DFT results

Au8GaSi2 (C2/m) / DFT (r2SCAN) / atomic volume: 17.8 A^3/atom
ZrInGa2 (P4/mmm) / DFT (r2SCAN) / atomic volume: 18.9 A^3/atom
Li5Ca7Sn11 (Cmcm) / DFT (r2SCAN) / atomic volume: 27.4 A^3/atom [lab value: volume = 27.36 Å³/atom (293 K, diffraction)]
Fe4Rh2Pd3 (P-3m1) / DFT (r2SCAN) / atomic volume: 13.8 A^3/atom
NaLi2RhF6 (R3) / DFT (r2SCAN) / atomic volume: 11.2 A^3/atom
Cd2(PO4)(OH) (P-1) / DFT (r2SCAN) / atomic volume: 13.2 A^3/atom
Ta3CrAl2C (Fd-3m) / DFT (r2SCAN) / atomic volume: 14.2 A^3/atom
YAsO3 (R3m) / DFT (r2SCAN) / atomic volume: 17.4 A^3/atom